DFT results

Co1 Nb1 Ta1 (space group Fmmm, #69) / r2SCAN / cell volume per atom 15 Å3/atom
BN (space group F-43m) / HSE06 / calculated direct gap E<sub>g</sub>^dir 10.55 eV [observed: BN (hexagonal (layered), P63/mmc): smallest direct gap = 6.42 eV (film, 300 K, photocurrent excitation spectroscopy)]